Relaxed structures from a DFT study of Co on As's site in As2Te3 (C2/m)

They can include metastable forms and reference structures, such as a clean host or a free molecule. Learned potentials proposed many of the starting structures, and made any amorphous part.

A periodic cell (As19CoTe30), relaxed in r2SCAN+rVV10 with forces of up to 0.11 eV/Å left:
50
Lattice="-0.8559 0 9.9521 7.3066 -10.0542 0.0239 7.3066 10.0542 0.0239" pbc="T T T"
Te 5.353 -6.04 0.328
Te 5.411 -2.021 0.258
Te 5.414 2.027 0.257
Te 5.356 6.049 0.324
Te 12.623 0.002 0.364
As 10.059 -4.044 1.406
As 10.062 0.001 1.387
As 10.057 4.049 1.408
As 2.942 -1.929 1.524
As 2.945 1.933 1.524
Te 7.441 0.001 2.653
Te 7.535 -4.148 2.787
Te 7.53 4.155 2.785
Te 7.836 -8.361 3.307
Te 3.794 -4.065 3.306
Te 10.874 -1.98 3.311
Te 10.868 1.988 3.312
Te 3.8 4.068 3.306
Te 7.832 8.365 3.309
Te 3.806 0.002 3.377
As 8.432 -2.023 4.183
As 8.426 2.025 4.182
As 8.711 -6.036 4.411
As 8.705 6.037 4.411
Co 1.788 0.002 4.764
As 5.248 -1.991 5.645
As 5.24 1.999 5.642
As 5.214 -6.04 5.701
As 5.21 6.048 5.7
As 12.532 0.004 5.754
Te 2.651 -1.871 6.347
Te 2.646 1.875 6.348
Te 10.038 -3.962 6.541
Te 10.042 3.97 6.544
Te 10.056 0.004 6.578
Te 6.217 -3.985 7.13
Te 6.262 0.004 7.133
Te 6.215 3.99 7.125
Te 6.246 -8.044 7.215
Te 6.244 8.054 7.214
As 3.51 -4.098 8.63
As 10.796 -1.967 8.562
As 3.553 0.002 8.595
As 10.796 1.974 8.563
As 3.514 4.1 8.63
Te 8.265 -2.025 9.564
Te 8.267 2.03 9.562
Te 8.324 -6.061 9.662
Te 1.078 0 9.672
Te 8.32 6.065 9.661

A periodic cell (As19CoTe30, net moment 2 μB), relaxed in r2SCAN+rVV10 with forces of up to 0.14 eV/Å left:
50
Lattice="-0.8559 0 9.9521 7.3066 -10.0542 0.0239 7.3066 10.0542 0.0239" pbc="T T T"
Te 5.392 -6.013 0.331
Te 5.353 -2.009 0.267
Te 12.697 0.001 0.342
Te 5.361 2.021 0.276
Te 5.384 6.023 0.325
As 10.085 -4.024 1.413
As 10.117 -0.001 1.415
As 10.095 4.021 1.42
As 2.88 -1.952 1.513
As 2.888 1.938 1.539
Te 7.557 0.001 2.692
Te 7.579 -4.088 2.809
Te 7.579 4.093 2.808
Te 7.733 -8.279 3.238
Te 7.743 8.301 3.248
Te 3.798 -4.042 3.318
Te 11.001 -1.983 3.318
Te 3.895 -0.011 3.313
Te 10.998 1.992 3.321
Te 3.801 4.039 3.32
As 8.553 -2.015 4.216
As 8.547 2.015 4.214
As 8.707 -6.041 4.408
As 8.71 6.044 4.407
Co 1.75 0.003 4.654
As 5.122 -1.992 5.583
As 5.101 1.995 5.581
As 5.177 -6.026 5.699
As 5.174 6.033 5.693
As 12.557 0.007 5.773
Te 2.539 -1.878 6.393
Te 2.515 1.884 6.393
Te 10.016 -3.961 6.567
Te 10.078 0.01 6.619
Te 10.013 3.975 6.574
Te 6.168 0.01 7.035
Te 6.167 -3.958 7.093
Te 6.179 3.961 7.073
Te 6.247 -8.019 7.22
Te 6.242 8.031 7.216
As 3.517 -4.095 8.621
As 10.852 -1.959 8.583
As 3.534 0.006 8.617
As 10.85 1.963 8.587
As 3.513 4.091 8.635
Te 8.308 -2.014 9.594
Te 8.303 2.021 9.589
Te 8.324 -6.03 9.68
Te 1.052 0.007 9.673
Te 8.326 6.038 9.688

A periodic cell (As19CoTe30, net moment 4 μB), relaxed in r2SCAN+rVV10:
50
Lattice="-0.8559 0 9.9521 7.3066 -10.0542 0.0239 7.3066 10.0542 0.0239" pbc="T T T"
Te 5.408 -5.977 0.336
Te 5.33 -1.994 0.271
Te 5.336 2.001 0.27
Te 5.409 5.982 0.335
Te 12.765 0.002 0.393
As 10.132 -4.019 1.399
As 10.19 0.002 1.448
As 10.134 4.021 1.404
As 2.81 -1.975 1.49
As 2.818 1.978 1.493
Te 7.592 0.002 2.698
Te 7.563 -4.024 2.788
Te 7.562 4.025 2.785
Te 7.659 -8.183 3.155
Te 7.652 8.192 3.161
Te 3.743 -4.026 3.341
Te 3.835 0.002 3.256
Te 3.753 4.033 3.334
Te 11.039 -1.999 3.353
Te 11.036 2.002 3.355
As 8.577 -1.998 4.23
As 8.575 1.998 4.23
As 8.623 -6.003 4.338
As 8.611 6.006 4.338
Co 1.69 0.005 4.578
As 5.077 -1.999 5.608
As 5.07 2.005 5.601
As 5.216 -6.029 5.715
As 5.207 6.039 5.713
As 12.579 0.005 5.794
Te 2.533 -1.92 6.43
Te 2.529 1.933 6.428
Te 10.056 -3.955 6.6
Te 10.063 3.962 6.597
Te 10.115 0.003 6.671
Te 6.134 0.004 7.05
Te 6.172 -3.947 7.128
Te 6.173 3.952 7.116
Te 6.282 -8.013 7.234
Te 6.28 8.022 7.231
As 3.51 -4.06 8.586
As 10.925 -1.967 8.62
As 3.508 0.002 8.579
As 10.924 1.975 8.62
As 3.517 4.063 8.583
Te 8.368 -1.995 9.617
Te 8.372 2.003 9.615
Te 8.312 -5.996 9.661
Te 1.01 0.003 9.66
Te 8.309 5.994 9.664

A periodic cell (As19CoTe30, charge +2, net moment 2 μB), relaxed in r2SCAN+rVV10 with forces of up to 0.16 eV/Å left:
50
Lattice="-0.8559 0 9.9521 7.3066 -10.0542 0.0239 7.3066 10.0542 0.0239" pbc="T T T"
Te 5.414 -2.033 0.222
Te 5.42 2.04 0.22
Te 5.371 6.068 0.348
Te 5.365 -6.06 0.351
Te 12.602 0.003 0.411
As 2.943 -1.98 1.413
As 10.04 0.001 1.397
As 2.951 1.989 1.414
As 10.085 -4.008 1.451
As 10.08 4.01 1.451
Te 7.366 0.002 2.614
Te 7.518 -4.161 2.773
Te 7.51 4.165 2.773
Te 7.86 -8.369 3.291
Te 3.783 -4.05 3.294
Te 3.875 0.004 3.289
Te 3.79 4.057 3.296
Te 7.852 8.373 3.295
Te 10.792 -1.983 3.382
Te 10.785 1.988 3.38
As 8.322 -2.019 4.179
As 8.318 2.021 4.18
As 8.706 -6.036 4.392
As 8.7 6.039 4.39
Co 1.868 0.002 4.715
As 5.23 -6.063 5.707
As 5.246 -1.99 5.673
As 5.241 1.997 5.67
As 5.228 6.07 5.704
As 12.563 0.005 5.764
Te 2.657 -1.869 6.353
Te 2.655 1.873 6.356
Te 10.056 -3.969 6.572
Te 10.069 0.003 6.598
Te 10.057 3.972 6.569
Te 6.255 -8.048 7.238
Te 6.213 -4.004 7.155
Te 6.257 0.002 7.162
Te 6.21 4.008 7.152
Te 6.254 8.057 7.232
As 3.533 -4.166 8.596
As 10.818 -1.948 8.587
As 3.577 0.003 8.559
As 10.817 1.955 8.586
As 3.537 4.172 8.593
Te 8.275 -2.024 9.591
Te 1.083 0.003 9.626
Te 8.275 2.026 9.59
Te 8.33 -6.035 9.675
Te 8.327 6.04 9.672

A periodic cell (As19CoTe30, charge +2, net moment 4 μB), relaxed in r2SCAN+rVV10 with forces of up to 0.13 eV/Å left:
50
Lattice="-0.8559 0 9.9521 7.3066 -10.0542 0.0239 7.3066 10.0542 0.0239" pbc="T T T"
Te 5.317 -2.024 0.239
Te 5.348 2.006 0.247
Te 5.386 -6.015 0.329
Te 5.383 6.031 0.326
Te 12.7 0.01 0.36
As 10.093 -4.013 1.449
As 10.087 0.013 1.414
As 10.078 4.025 1.435
As 2.852 -1.978 1.452
As 2.85 1.966 1.483
Te 7.571 -0.013 2.718
Te 7.572 4.091 2.816
Te 7.591 -4.08 2.858
Te 3.89 -0.007 3.205
Te 7.762 -8.264 3.253
Te 3.777 -4.029 3.3
Te 11.022 -1.995 3.308
Te 10.981 1.981 3.317
Te 3.822 4.045 3.282
Te 7.712 8.302 3.308
As 8.533 2.01 4.247
As 8.58 -1.996 4.261
As 8.754 -5.999 4.421
As 8.701 6.025 4.419
Co 1.796 0.018 4.626
As 5.19 -1.97 5.624
As 5.153 1.976 5.635
As 5.217 -6.036 5.673
As 5.144 6.046 5.671
As 12.535 -0.003 5.758
Te 2.58 -1.87 6.322
Te 2.552 1.881 6.372
Te 10.043 3.952 6.541
Te 9.985 -3.944 6.6
Te 10.055 0.011 6.631
Te 6.192 -3.963 7.112
Te 6.18 0.008 7.132
Te 6.161 3.979 7.094
Te 6.247 -8.018 7.204
Te 6.21 8.02 7.208
As 3.516 -4.127 8.606
As 10.833 -1.952 8.605
As 3.507 0.007 8.589
As 10.864 1.958 8.611
As 3.531 4.092 8.632
Te 8.289 -2.024 9.619
Te 8.31 2.019 9.604
Te 8.306 6.004 9.649
Te 8.307 -6.033 9.687
Te 1.015 0.009 9.65

A periodic cell (As19CoTe30, charge -2), relaxed in r2SCAN+rVV10 with forces of up to 0.16 eV/Å left:
50
Lattice="-0.8559 0 9.9521 7.3066 -10.0542 0.0239 7.3066 10.0542 0.0239" pbc="T T T"
Te 5.321 -2.004 0.295
Te 5.326 2.005 0.295
Te 5.344 -6.03 0.401
Te 12.629 0.004 0.362
Te 5.349 6.037 0.403
As 10.091 -3.924 1.423
As 10.093 0 1.391
As 10.086 3.929 1.422
As 2.88 -1.956 1.586
As 2.883 1.961 1.589
Te 7.394 -0.002 2.701
Te 7.47 -4.067 2.791
Te 7.465 4.07 2.783
Te 7.671 -8.252 3.208
Te 7.664 8.259 3.208
Te 3.686 -4.072 3.399
Te 10.885 -1.945 3.394
Te 3.673 0.001 3.411
Te 10.879 1.949 3.393
Te 3.694 4.07 3.405
As 8.399 -1.983 4.227
As 8.391 1.985 4.222
As 8.563 -5.978 4.391
As 8.555 5.98 4.385
Co 1.518 0.002 4.792
As 5.062 -1.989 5.578
As 13.932 0.002 5.58
As 5.056 1.996 5.578
As 5.317 -6.071 5.789
As 5.318 6.073 5.788
Te 2.464 -1.852 6.396
Te 2.46 1.853 6.4
Te 10.104 -3.938 6.54
Te 10.325 0.001 6.493
Te 10.102 3.941 6.539
Te 6.102 0.001 7.038
Te 6.157 -3.919 7.122
Te 6.161 3.922 7.119
Te 6.42 -7.984 7.371
Te 6.422 7.991 7.369
As 10.818 -1.823 8.403
As 10.812 1.831 8.404
As 3.442 0.001 8.613
As 3.475 -4.129 8.691
As 3.484 4.129 8.698
Te 8.305 -2.001 9.557
Te 8.301 2 9.556
Te 8.291 -5.966 9.721
Te 0.978 0.002 9.736
Te 8.282 5.967 9.716

A periodic cell (As19CoTe30, charge -4), relaxed in r2SCAN+rVV10 with forces of up to 0.14 eV/Å left:
50
Lattice="-0.8559 0 9.9521 7.3066 -10.0542 0.0239 7.3066 10.0542 0.0239" pbc="T T T"
Te 5.263 -2.007 0.348
Te 12.689 0.006 0.33
Te 5.345 -5.982 0.422
Te 5.271 2.005 0.358
Te 5.349 5.991 0.429
As 10.126 -0.004 1.337
As 10.073 -3.966 1.417
As 10.07 3.971 1.419
As 2.731 -1.95 1.561
As 2.737 1.96 1.561
Te 7.458 -0.01 2.661
Te 7.408 -4 2.779
Te 7.404 3.994 2.768
Te 7.61 -8.326 3.208
Te 7.607 8.335 3.208
Te 3.611 0.004 3.296
Te 3.546 -4.04 3.395
Te 10.919 -1.954 3.37
Te 10.911 1.957 3.369
Te 3.553 4.039 3.396
As 8.441 -1.965 4.206
As 8.431 1.964 4.199
As 8.419 -5.968 4.314
As 8.406 5.97 4.302
Co 1.546 0.005 4.788
As 5.175 -1.935 5.699
As 13.975 0.007 5.718
As 5.173 1.936 5.7
As 5.352 -6.01 5.83
As 5.38 6.012 5.844
Te 2.546 -1.839 6.378
Te 2.542 1.844 6.383
Te 10.147 -3.969 6.512
Te 10.434 0.003 6.491
Te 10.122 3.973 6.516
Te 6.187 -3.883 7.176
Te 6.213 0.004 7.183
Te 6.2 3.873 7.181
Te 6.465 -7.93 7.346
Te 6.476 7.953 7.355
As 10.892 -1.845 8.383
As 10.875 1.855 8.386
As 3.429 0 8.635
As 3.468 -4.075 8.71
As 3.482 4.075 8.719
Te 8.342 -1.997 9.516
Te 8.333 1.994 9.523
Te 8.238 -5.939 9.679
Te 0.9 0.002 9.688
Te 8.229 5.943 9.682

A periodic cell (As19CoTe30, charge -4, net moment 2 μB), relaxed in r2SCAN+rVV10 with forces of up to 0.13 eV/Å left:
50
Lattice="-0.8559 0 9.9521 7.3066 -10.0542 0.0239 7.3066 10.0542 0.0239" pbc="T T T"
Te 5.368 -5.975 0.419
Te 5.262 -2.003 0.387
Te 12.706 0.004 0.354
Te 5.266 2.002 0.39
Te 5.382 5.985 0.427
As 10.147 -3.969 1.397
As 10.182 -0.001 1.378
As 10.138 3.973 1.402
As 2.747 -1.955 1.575
As 2.754 1.965 1.577
Te 7.384 -3.967 2.704
Te 7.451 -0.006 2.667
Te 7.378 3.967 2.701
Te 7.492 -8.151 3.057
Te 7.489 8.156 3.056
Te 3.559 0.003 3.348
Te 3.514 -4.029 3.418
Te 10.918 -1.976 3.403
Te 10.916 1.977 3.403
Te 3.52 4.027 3.423
As 8.428 -1.986 4.19
As 8.423 1.984 4.184
As 8.328 5.955 4.248
As 8.335 -5.952 4.253
Co 1.35 0.004 4.614
As 13.876 0.004 5.559
As 5.405 -6.01 5.849
As 5.159 -1.976 5.785
As 5.168 1.978 5.792
As 5.428 6.014 5.857
Te 10.201 -3.979 6.525
Te 2.614 -1.933 6.519
Te 10.358 0 6.5
Te 2.621 1.944 6.525
Te 10.179 3.981 6.528
Te 6.208 -0.003 7.248
Te 6.456 -7.99 7.314
Te 6.236 -3.923 7.288
Te 6.257 3.92 7.297
Te 6.46 8.003 7.324
As 10.911 -1.853 8.382
As 10.897 1.862 8.381
As 3.473 -4.039 8.648
As 3.423 -0.001 8.63
As 3.487 4.046 8.651
Te 8.275 -5.933 9.643
Te 8.395 -1.986 9.563
Te 8.385 1.982 9.563
Te 8.265 5.937 9.65
Te 0.926 0.005 9.677

A periodic cell (As19CoTe30, charge -3, net moment 1 μB), relaxed in r2SCAN+rVV10 with forces of up to 0.11 eV/Å left:
50
Lattice="-0.8559 0 9.9521 7.3066 -10.0542 0.0239 7.3066 10.0542 0.0239" pbc="T T T"
Te 5.266 -1.997 0.344
Te 5.273 1.999 0.347
Te 5.361 -5.989 0.404
Te 12.67 0.004 0.361
Te 5.37 5.999 0.409
As 10.125 -3.943 1.397
As 10.139 -0.002 1.382
As 10.121 3.946 1.403
As 2.784 -1.955 1.591
As 2.792 1.966 1.59
Te 7.418 -3.995 2.741
Te 7.426 -0.003 2.718
Te 7.414 3.991 2.74
Te 7.557 -8.164 3.119
Te 7.555 8.176 3.124
Te 3.578 -4.049 3.397
Te 10.915 -1.969 3.384
Te 3.581 0.004 3.366
Te 10.913 1.967 3.387
Te 3.58 4.047 3.399
As 8.437 -1.99 4.219
As 8.433 1.986 4.218
As 8.421 -5.941 4.309
As 8.417 5.943 4.303
Co 1.431 0.008 4.713
As 13.896 0.007 5.553
As 5.118 -2.008 5.724
As 5.121 2.011 5.725
As 5.383 -6.041 5.815
As 5.408 6.044 5.822
Te 10.187 -3.958 6.515
Te 2.565 -1.939 6.467
Te 10.368 0 6.475
Te 2.565 1.942 6.464
Te 10.165 3.958 6.52
Te 6.17 0.001 7.164
Te 6.222 -3.935 7.254
Te 6.236 3.93 7.258
Te 6.437 -7.993 7.353
Te 6.446 8.009 7.359
As 10.875 -1.846 8.386
As 10.863 1.854 8.387
As 3.401 0 8.615
As 3.459 -4.063 8.662
As 3.472 4.07 8.669
Te 8.358 -1.981 9.552
Te 8.349 1.977 9.557
Te 8.272 -5.931 9.654
Te 0.925 0.002 9.702
Te 8.263 5.933 9.66

A periodic cell (As19CoTe30, charge -3, net moment 3 μB), relaxed in r2SCAN+rVV10:
50
Lattice="-0.8559 0 9.9521 7.3066 -10.0542 0.0239 7.3066 10.0542 0.0239" pbc="T T T"
Te 12.711 0.004 0.346
Te 5.378 -5.983 0.392
Te 5.263 -1.993 0.392
Te 5.265 1.996 0.394
Te 5.382 5.989 0.395
As 10.16 -3.952 1.397
As 10.191 0 1.381
As 10.157 3.956 1.397
As 2.735 -1.978 1.59
As 2.735 1.979 1.591
Te 7.402 -3.947 2.694
Te 7.456 0 2.687
Te 7.398 3.951 2.693
Te 7.427 -8.077 2.967
Te 7.428 8.081 2.969
Te 3.543 -4.045 3.426
Te 10.948 -1.976 3.392
Te 3.5 0.001 3.388
Te 10.945 1.979 3.393
Te 3.544 4.047 3.427
As 8.348 -5.945 4.231
As 8.451 -1.98 4.199
As 8.447 1.983 4.197
As 8.347 5.946 4.231
Co 1.166 -0.002 4.477
As 5.155 -1.978 5.739
As 5.16 1.984 5.74
As 13.847 0.001 5.809
As 5.396 -6.01 5.859
As 5.4 6.014 5.861
Te 10.184 -3.98 6.538
Te 2.625 -1.968 6.533
Te 10.438 0.001 6.469
Te 2.631 1.977 6.537
Te 10.18 3.986 6.54
Te 6.189 0.002 7.212
Te 6.251 -3.925 7.267
Te 6.258 3.927 7.271
Te 6.507 -7.954 7.42
Te 6.508 7.957 7.425
As 10.887 -1.859 8.396
As 10.885 1.865 8.394
As 3.488 -4.02 8.647
As 3.418 0.001 8.625
As 3.493 4.022 8.652
Te 8.385 -1.984 9.54
Te 8.384 1.985 9.541
Te 8.29 -5.944 9.657
Te 0.928 0.001 9.694
Te 8.286 5.945 9.658

A periodic cell (As19CoTe30, charge -1, net moment 1 μB), relaxed in r2SCAN+rVV10 with forces of up to 0.14 eV/Å left:
50
Lattice="-0.8559 0 9.9521 7.3066 -10.0542 0.0239 7.3066 10.0542 0.0239" pbc="T T T"
Te 5.38 -5.982 0.315
Te 5.339 -2.001 0.274
Te 12.709 0.005 0.326
Te 5.341 2.007 0.273
Te 5.381 5.991 0.316
As 10.047 -4.024 1.379
As 10.146 0.002 1.443
As 10.045 4.031 1.378
As 2.846 -1.906 1.582
As 2.848 1.909 1.583
Te 7.618 -4.068 2.845
Te 7.615 0.001 2.768
Te 7.609 4.077 2.839
Te 7.779 -8.288 3.275
Te 3.808 -4.027 3.307
Te 11.074 -1.994 3.29
Te 3.859 0.001 3.253
Te 11.064 2.004 3.291
Te 3.817 4.032 3.304
Te 7.78 8.294 3.277
As 8.648 -2.027 4.268
As 8.636 2.032 4.261
As 8.752 -6.053 4.447
As 8.741 6.053 4.445
Co 1.745 0.003 4.721
As 5.125 -2.002 5.608
As 5.115 2.015 5.606
As 5.178 -6.012 5.691
As 5.169 6.019 5.688
As 12.563 0.005 5.758
Te 2.519 -1.885 6.359
Te 2.514 1.891 6.365
Te 10.01 -3.959 6.533
Te 10.019 3.97 6.535
Te 10.096 0.006 6.611
Te 6.183 -3.94 7.099
Te 6.15 0.007 7.058
Te 6.181 3.948 7.095
Te 6.252 -8.012 7.208
Te 6.252 8.019 7.202
As 10.863 -1.975 8.578
As 3.472 -0.001 8.635
As 10.86 1.985 8.577
As 3.489 -4.04 8.659
As 3.492 4.042 8.664
Te 8.319 -1.99 9.594
Te 8.318 1.998 9.594
Te 8.289 -6.011 9.659
Te 0.982 0.002 9.689
Te 8.283 6.015 9.653

A periodic cell (As19CoTe30, charge -1, net moment 3 μB), relaxed in r2SCAN+rVV10 with forces of up to 0.15 eV/Å left:
50
Lattice="-0.8559 0 9.9521 7.3066 -10.0542 0.0239 7.3066 10.0542 0.0239" pbc="T T T"
Te 5.403 -5.997 0.337
Te 5.364 -2.008 0.318
Te 5.365 2.016 0.318
Te 5.401 6.004 0.336
Te 12.733 0.004 0.377
As 10.143 -4.05 1.395
As 10.19 0.002 1.44
As 10.148 4.052 1.399
As 2.873 -1.962 1.499
As 2.878 1.962 1.504
Te 7.512 -4.021 2.749
Te 7.549 0.004 2.696
Te 7.512 4.024 2.749
Te 7.577 -8.176 3.061
Te 7.577 8.183 3.061
Te 3.755 0.002 3.338
Te 3.676 -4.034 3.381
Te 11.01 -2.008 3.358
Te 11.012 2.013 3.359
Te 3.677 4.04 3.379
As 8.546 -2.002 4.205
As 8.547 2.005 4.206
As 8.502 -6.014 4.277
As 8.5 6.017 4.276
Co 1.483 0.003 4.463
As 5.262 -6.03 5.747
As 5.181 -1.999 5.677
As 5.17 2.007 5.67
As 5.261 6.037 5.744
As 12.563 0.005 5.79
Te 2.663 -1.94 6.481
Te 2.656 1.946 6.483
Te 10.093 -3.985 6.582
Te 10.099 0.005 6.624
Te 10.094 3.993 6.584
Te 6.241 0.007 7.125
Te 6.291 -8.04 7.245
Te 6.234 -3.976 7.181
Te 6.233 3.98 7.176
Te 6.29 8.045 7.241
As 3.533 -4.015 8.574
As 10.887 -1.994 8.598
As 3.53 0.001 8.566
As 10.885 2 8.596
As 3.528 4.018 8.573
Te 8.346 -6.033 9.639
Te 8.354 -1.995 9.615
Te 8.353 2.003 9.614
Te 8.349 6.036 9.641
Te 1.052 0.001 9.654

A periodic cell (As19CoTe30, charge +1, net moment 1 μB), relaxed in r2SCAN+rVV10 with forces of up to 0.13 eV/Å left:
50
Lattice="-0.8559 0 9.9521 7.3066 -10.0542 0.0239 7.3066 10.0542 0.0239" pbc="T T T"
Te 5.435 -2.035 0.237
Te 5.441 2.046 0.235
Te 5.373 -6.041 0.349
Te 5.372 6.053 0.344
Te 12.616 0.002 0.412
As 10.047 -0.003 1.393
As 10.071 -4.014 1.451
As 2.967 -1.968 1.45
As 2.975 1.973 1.462
As 10.074 4.013 1.457
Te 7.399 0.003 2.615
Te 7.549 -4.168 2.799
Te 7.547 4.176 2.799
Te 7.867 -8.341 3.287
Te 3.84 -4.062 3.313
Te 3.842 4.067 3.315
Te 7.866 8.35 3.291
Te 10.843 -1.961 3.366
Te 3.87 -0.002 3.352
Te 10.834 1.971 3.368
As 8.369 -2.014 4.177
As 8.363 2.017 4.178
As 8.77 -6.054 4.435
As 8.768 6.058 4.432
Co 1.819 0.001 4.692
As 5.197 -2.001 5.621
As 5.189 2.011 5.618
As 5.195 -6.049 5.698
As 5.189 6.06 5.691
As 12.558 0.007 5.773
Te 2.611 -1.868 6.38
Te 2.607 1.872 6.381
Te 10.029 -3.948 6.586
Te 10.063 0.007 6.612
Te 10.03 3.957 6.59
Te 6.196 -3.996 7.115
Te 6.217 0.006 7.092
Te 6.201 4.008 7.102
Te 6.249 -8.036 7.227
Te 6.245 8.049 7.224
As 3.52 -4.149 8.613
As 10.821 -1.952 8.599
As 3.615 0.003 8.6
As 10.82 1.956 8.602
As 3.525 4.147 8.618
Te 8.269 -2.037 9.584
Te 8.27 2.043 9.583
Te 8.334 -6.038 9.688
Te 1.121 0.005 9.681
Te 8.328 6.039 9.689

A periodic cell (As19CoTe30, charge +1, net moment 3 μB), relaxed in r2SCAN+rVV10 with forces of up to 0.20 eV/Å left:
50
Lattice="-0.8559 0 9.9521 7.3066 -10.0542 0.0239 7.3066 10.0542 0.0239" pbc="T T T"
Te 5.386 -6.023 0.345
Te 5.331 -2.012 0.259
Te 5.335 2.019 0.258
Te 5.39 6.032 0.343
Te 12.696 0.005 0.355
As 10.112 -4.002 1.445
As 10.104 0.001 1.42
As 10.11 4.005 1.446
As 2.833 -1.976 1.451
As 2.84 1.981 1.454
Te 7.543 0.001 2.702
Te 7.551 -4.07 2.799
Te 7.547 4.076 2.799
Te 7.744 -8.306 3.248
Te 3.85 0.002 3.232
Te 7.743 8.313 3.25
Te 3.749 -4.028 3.298
Te 10.978 -1.991 3.333
Te 10.973 1.997 3.333
Te 3.754 4.033 3.3
As 8.527 -2.007 4.228
As 8.521 2.01 4.227
As 8.653 -6.022 4.376
As 8.649 6.025 4.374
Co 1.816 0.002 4.672
As 5.184 -1.968 5.639
As 5.178 1.972 5.635
As 5.215 -6.042 5.709
As 5.211 6.049 5.708
As 12.574 0.005 5.774
Te 2.589 -1.856 6.347
Te 2.585 1.861 6.346
Te 10.049 -3.977 6.571
Te 10.098 0.004 6.62
Te 10.05 3.981 6.565
Te 6.19 -3.956 7.128
Te 6.202 0.001 7.136
Te 6.186 3.959 7.123
Te 6.258 -8.029 7.237
Te 6.259 8.037 7.234
As 3.527 -4.11 8.609
As 10.858 -1.954 8.598
As 3.496 0.002 8.579
As 10.855 1.963 8.598
As 3.532 4.117 8.61
Te 8.309 -2.003 9.607
Te 0.996 0.004 9.618
Te 8.309 2.008 9.607
Te 8.32 -6.014 9.678
Te 8.317 6.016 9.676

A periodic cell (As19CoTe30, charge +1, net moment 5 μB), relaxed in r2SCAN+rVV10 with forces of up to 0.15 eV/Å left:
50
Lattice="-0.8559 0 9.9521 7.3066 -10.0542 0.0239 7.3066 10.0542 0.0239" pbc="T T T"
Te 5.417 -5.982 0.335
Te 5.327 -2.003 0.29
Te 5.327 2.011 0.289
Te 5.416 5.987 0.333
Te 12.743 0.005 0.383
As 10.155 -4.035 1.423
As 2.807 -1.989 1.448
As 10.169 0.001 1.438
As 2.808 1.995 1.443
As 10.155 4.037 1.426
Te 7.569 0 2.714
Te 7.535 -4.007 2.771
Te 7.532 4.011 2.771
Te 7.598 -8.17 3.093
Te 7.596 8.175 3.098
Te 3.748 0.005 3.25
Te 11.02 -2.006 3.345
Te 11.016 2.009 3.35
Te 3.691 4.037 3.35
Te 3.688 -4.028 3.355
As 8.556 -1.993 4.237
As 8.552 1.995 4.237
As 8.534 -5.988 4.309
As 8.531 5.99 4.31
Co 1.536 0.004 4.455
As 5.253 -6.033 5.718
As 5.209 -1.986 5.693
As 5.201 1.992 5.686
As 5.247 6.042 5.714
As 12.557 0.004 5.778
Te 2.668 -1.947 6.447
Te 2.662 1.951 6.446
Te 10.082 -3.964 6.595
Te 10.084 3.97 6.589
Te 10.094 0.002 6.665
Te 6.28 -8.028 7.226
Te 6.222 -3.985 7.19
Te 6.232 0.005 7.183
Te 6.215 3.99 7.182
Te 6.278 8.036 7.224
As 3.532 -4.026 8.572
As 10.906 -1.986 8.619
As 3.516 0.001 8.558
As 10.905 1.995 8.621
As 3.533 4.031 8.565
Te 8.319 -6.009 9.636
Te 8.361 -1.999 9.63
Te 1.018 0 9.636
Te 8.361 2.005 9.632
Te 8.322 6.013 9.64

A periodic cell (As19CoTe30), relaxed in r2SCAN+rVV10 with forces of up to 0.16 eV/Å left:
50
Lattice="-0.8559 0 9.9521 7.3066 -10.0542 0.0239 7.3066 10.0542 0.0239" pbc="T T T"
Te 5.326 -1.821 0.196
Te 5.322 1.821 0.19
Te 5.419 -6.009 0.381
Te 12.715 0.001 0.403
Te 5.421 6.008 0.378
As 10.202 -4.014 1.408
As 2.881 -1.977 1.407
As 2.883 1.978 1.408
As 10.198 4.014 1.41
As 10.223 0.001 1.472
Te 7.453 -4.032 2.729
Te 7.449 4.032 2.729
Te 7.469 -8.029 2.764
Te 7.46 -0.002 2.755
Te 7.466 8.029 2.765
Te 3.7 -4.013 3.424
Te 3.637 -0.004 3.421
Te 3.703 4.011 3.427
Te 10.948 -2.029 3.461
Te 10.947 2.028 3.461
As 8.446 -2.038 4.221
As 1.146 -0.001 4.202
As 8.443 2.034 4.218
As 8.522 -6.074 4.268
As 8.519 6.071 4.266
As 5.239 -2.093 5.634
As 5.24 2.089 5.631
As 5.26 -6.037 5.772
As 12.563 0.002 5.793
As 5.257 6.038 5.768
Te 10.091 -4.026 6.645
Te 10.093 4.026 6.645
Te 2.863 -1.85 6.735
Te 10.122 0 6.682
Te 2.865 1.845 6.738
Te 6.294 -3.998 7.216
Te 6.293 3.996 7.212
Te 6.278 8.038 7.249
Te 6.279 -8.038 7.253
Te 5.889 -0.002 7.283
Co 3.624 -0.004 8.429
As 3.608 -4.022 8.568
As 10.915 -2.008 8.596
As 10.914 2.009 8.597
As 3.609 4.023 8.565
Te 1.31 -0.001 9.538
Te 8.379 -6.038 9.633
Te 8.377 6.033 9.632
Te 8.4 -1.999 9.662
Te 8.398 1.995 9.66

A periodic cell (As19CoTe30, charge -2), relaxed in r2SCAN+rVV10 with forces of up to 0.12 eV/Å left:
50
Lattice="-0.8559 0 9.9521 7.3066 -10.0542 0.0239 7.3066 10.0542 0.0239" pbc="T T T"
Te 5.402 -1.84 0.069
Te 5.364 1.846 0.119
Te 12.709 0.015 0.328
Te 5.429 5.994 0.333
Te 5.388 -6.104 0.358
As 2.896 1.962 1.315
As 10.168 4.044 1.337
As 2.98 -1.975 1.406
As 10.292 -3.84 1.569
As 10.257 -0.105 1.657
Te 7.687 8.068 2.817
Te 7.617 -8.054 2.946
Te 7.495 -4.08 2.915
Te 7.497 -0.001 2.883
Te 7.511 4.053 2.868
Te 3.872 -4.026 3.368
Te 11.088 -2.028 3.388
Te 3.905 -0.048 3.369
Te 11.022 1.977 3.489
Te 3.895 3.982 3.49
As 1.433 -0.028 4.291
As 8.552 2.077 4.33
As 8.719 -6.091 4.443
As 8.748 6.12 4.355
As 7.951 -2.014 4.552
As 5.476 -2.057 5.464
As 5.152 2.161 5.488
As 5.049 -6.058 5.651
As 12.188 0.017 5.696
As 5.009 6.034 5.655
Te 9.91 4.046 6.62
Te 9.876 -4.042 6.684
Te 2.82 1.818 6.682
Te 9.782 -0.045 6.787
Te 2.583 -1.852 6.905
Te 6.076 -8.094 7.106
Te 6.212 -4.082 7.097
Te 6.168 4.074 7.086
Te 6.067 8.083 7.101
Te 5.913 -0.015 7.16
As 3.542 -3.888 8.432
Co 3.665 0.004 8.38
As 10.869 -1.966 8.597
As 3.536 4.064 8.581
As 10.825 1.998 8.665
Te 1.384 -0.012 9.524
Te 8.35 -6.132 9.655
Te 8.327 2.014 9.724
Te 8.385 6.042 9.664
Te 8.378 -2.052 9.781
